| formula | symmetry | method | remark | result | measured |
|---|---|---|---|---|---|
| LiNi2O4 spinel | - | r²SCAN | the magnetic order is undecided | maximum local magnetic moment 0.49 Bohr magnetons; μ_0M_s 0.00 T; absolute spin polarisation at the Fermi level 0.00 % | - |
| YPaAs2 | I41/amd | r²SCAN | the magnetic order is undecided | maximum local magnetic moment 0.69 Bohr magnetons; μ_0M_s 0.11 T; absolute spin polarisation at the Fermi level 47 %; FM stabilisation energy against the most favourable competing order 0.0 meV per magnetic atom | - |
| B31 manganese phosphide | - | r²SCAN | - | maximum local magnetic moment 2.25 Bohr magnetons; μ_0M_s 0.00 T; absolute spin polarisation at the Fermi level 0.00 %; FM stabilisation energy against the most favourable competing order -26 meV per magnetic atom | ordered moment 1.29 μB (for Mn, roughly, in the ferromagnetic phase), saturation moment per atom 0.6 μB |
| CaYCo2Al4 | P21/m | r²SCAN | the magnetic order is undecided | maximum local magnetic moment 0.17 Bohr magnetons; μ_0M_s 0.01 T; absolute spin polarisation at the Fermi level 6 %; FM stabilisation energy against the most favourable competing order 0.2 meV per magnetic atom | - |